Computed values

Compound; Symmetry; System; experiment; Theory; Calculated band gap [eV]
ScAgSeTe; R-3m, rhombohedral; -; -; DFT-HSE06; 1.8
Lu2TaNbSe8; P2, monoclinic; -; -; DD-r²SCANH; 1.0
Ba2SrCaO4; P2/m, monoclinic; +5.4% shear strain between [100] and [010]; -; DD-r²SCANH; 4.8
BaCu2GeS4; P3_121, trigonal; at 3 GPa; BaCu2GeS4 (P3121) at ambient pressure: band gap = 2.47 eV (powder); DFT-PBEsol; 1.3